rVV10 run on Ge2Sb4SeTe7 (Cm), isolated sheet, 1L (remark: doubtful) finished: electron affinity = 5.13 eV
rev-vdW-DF2 run on In2TeS(100) surface (Pmn21), thickness t = 6.3 Å finished: ionization energy = 5.11 eV
PBE run on NaLiTaNbO6 (R3) finished: elastic constant C33 = 206.6 GPa, elastic constant C44 = 45.50 GPa, highest zone-centre vibration of the computed cell = 887.1 cm⁻¹, energy of mixing from Li2TaNbO6 and Na2TaNbO6 in the R3 structure = 16.58 meV/atom, Poisson's ratio (Hill average) = 0.267, longitudinal speed of sound in a polycrystal = 5.590 km/s
PBE0 run on B1 PbSe, neutral Se on the Pb site, 32-atom supercell (remark: doubtful) finished: net spin moment of the cell = 2 μB
PBE run on tetragonal WSi2 (I4/mmm), Nb atom occupying a W lattice site, (001)-oriented, in-plane biaxial strain of +2%, 1 of 9 sites doped finished: density of states within about 0.4 eV of the Fermi level = 0.176 states/eV per atom
PBE run on fcc Ti(001) surface, thickness t = 12.2 Å finished: density of states within about 0.2 eV of the Fermi level = 2.053 states/eV per atom
r2SCAN+rVV10 run on Sb2Te3 (Pnma), neutral Sb self-interstitial, supercell of 40 atoms, under antimony-rich conditions (remark: doubtful: it includes the strain energy of another functional's geometry) finished: formation energy = 2.08 eV
PBE run on Sc3InAlN5 (Imm2), neutral Sc-site vacancy (site 1 of 3), 30-atom simulation cell, with respect to the elemental phases finished: formation energy = 8.40 eV
MACE-MPA-0 (machine-learned potential) run on RuIr3Si8 (Cmmm) finished: volume = 15.6 Å³/atom
HSE06 run on Hf5AlN8 (I-4m2), two widely spaced dopants (remark: doubtful: the moment doesn't fit the electron count, so bands are partly filled on this k-mesh) finished: theoretical widest gap near the Fermi level = 2.077 eV, theoretical gap between filled and empty levels = 0.000 eV, net spin moment of the cell = 0.500 μB, largest spin moment on one atom = 0.030 μB
PBEsol run on 1T-RhTe2(10-10) surface (P-3m1), thickness t = 13.5 Å (remark: doubtful) finished: density of states within about 0.2 eV of the Fermi level = 0.562 states/eV per atom
PBE run on CuInSe2(11-20) surface (P3m1), thickness t = 6.1 Å (remark: doubtful: it includes the strain energy of another functional's geometry) finished: surface energy = 0.23 J/m2
PBEsol run on InGa2Al3P6 (Cm), neutral In on the Ga site (site 2 of 2), 36-atom supercell finished: mean outward shift of the defect site's first shell of neighbours = 0.140 Å, largest shift of a host atom = 0.152 Å
PBE run on ZrTiN2(11-20) surface (R-3m), thickness t = 6.3 Å finished: density of states within about 0.2 eV of the Fermi level = 0.506 states/eV per atom
PBE run on BaTiTe3 (P63/mmc) finished: lattice constant a = 7.688 Å, lattice constant c = 6.355 Å, density = 5.799 g/cm³, mean distance to the nearest neighbour = 2.997 Å, mean distance from Ba to its 12 nearest neighbours = 3.840 Å
r2SCAN+rVV10 run on Hf3NbS8 (P2/m), neutral Hf-site vacancy (site 1 of 3), 24-atom supercell finished: density of states within about 0.4 eV of the Fermi level = 0.522 states/eV per atom
PBE+D3(BJ) run on BiSb3SeTe5 (Cm) finished: formation energy = -0.16 eV/atom
PBE+D3(BJ) run on CuPt-ordered InAlP2 (R3m), (11-20) surface, 10.0 Å film (remark: doubtful: it includes the strain energy of another functional's geometry) finished: surface energy = 0.96 J/m2
PBE+D3(BJ) run on In5P3As2(100) surface (I-4m2), thickness t = 6.3 Å finished: theoretical smallest direct gap = 0.989 eV; vs measured: In5P3As2 (alloy, F-43m): band gap = 0.93 eV (film, 4 K, photoluminescence)
PBEsol run on WRuO4(001) surface (P-421m), thickness t = 11.3 Å finished: surface energy = 1.91 J/m2
PBE run on Si2CGe (R3m), Sb substituting for Ge, 1 in 7 finished: density of states within about 0.4 eV of the Fermi level = 0.230 states/eV per atom
LDA run on L12 MgAg3(111) surface, thickness t = 7.1 Å finished: density of states within about 0.2 eV of the Fermi level = 0.456 states/eV per atom
PBEsol run on rock salt TaC(001) surface, thickness t = 11.2 Å finished: density of states within about 0.2 eV of the Fermi level = 0.334 states/eV per atom
MACE-MPA-0 (machine-learned potential) run on Ni3Al5 (P4/mmm) finished: formation energy = -0.42 eV/atom